Computed values

CaRhSe3 (Cmcm), -1% biaxial strain in the (001) plane | r²SCAN | a 3.738 angstrom | lattice constant b 11.55 angstrom | cell parameter along the c axis 9.599 angstrom | mass per unit volume 6.088 g/cc | mean NN distance 2.601 angstrom | shortest center-to-vertex distance in the Rh coordination polyhedron 2.504 angstrom
4H-ZnS (P63mc), -1% uniaxial strain along [1-100] | HSE06 | a 3.813 angstrom | cell parameter along the c axis 12.59 angstrom | mass per unit volume 4.053 g/cc | mean NN distance 2.344 angstrom | shortest center-to-vertex distance in the Zn coordination polyhedron 2.343 angstrom | longest Zn bond length in the first coordination shell 2.355 angstrom [experiment: unstrained ZnS (4H, P63mc): a = 3.82, c = 12.48 Å; unstrained ZnS (hexagonal, P63mc): density 4.09 g/cm³]
CrFeAl (I4mm) | SevenNet-l3i5 (machine-learned potential) (remark: doubtful: it relaxed to a cell whose proportions differ from the given one's by over 8%) | lowest zone-center optical phonon frequency (negative if imaginary) 192.2 cm-1
Lu2TeS (R-3m) | PET-OMat-S (machine-learned potential) | bulk modulus K 79 GPa
C14H6Br2O2 (P-1), P = 2 GPa | rVV10 (remark: doubtful) | hole eff. mass (directional harmonic avg.) 3.672 m_e
ZnSnP14 (Pnma), uniaxial strain ∥ [010]: +1.5% | r2SCAN0 | calculated smallest direct gap 2.759 eV [experiment: unstrained ZnSnP14 (Pnma): band gap 1.6 eV]
MnFe14Si (Cmmm), +2.25% uniaxial strain along [100] | PET-OMat-S (machine-learned potential) | atomic volume 11.4 Å^3/atom
Fe6GaGe (P-6m2), biaxial ε∥ = -3%, (0001) plane | WC | atomic volume 11.1 Å^3/atom
MoCo (Pm-3m), in the TiCo lattice | r²SCAN | bulk modulus K 247 GPa
ReFe2Si3 (Cmmm), in the MnFe2Si3 lattice | PBEsol | calculated band gap 0.00 eV
SrB6 (Pm-3m) | PBE0 | calculated band gap 1.08 eV [experiment: band gap 1.15 eV (cubic hexaboride, single crystal, ARPES)]
W2S2SeTe (P3m1), biaxial ε∥ = -1%, (0001) plane | r2SCAN+D3(BJ) | atomic volume 19.9 Å^3/atom